How well do first-principles methods describe CsGd2Ag3Te5 (Cmcm)?

### Volume
| source | value | notes |
|---|---|---|
| r2SCAN+rVV10 | 31.17 Å³/atom | calculated |
| DFT (r2SCAN) | 32.03 Å³/atom | calculated |
| PBE+U | 32.44 Å³/atom | calculated |
| lab | 31.20 Å³/atom | 293 K, diffraction |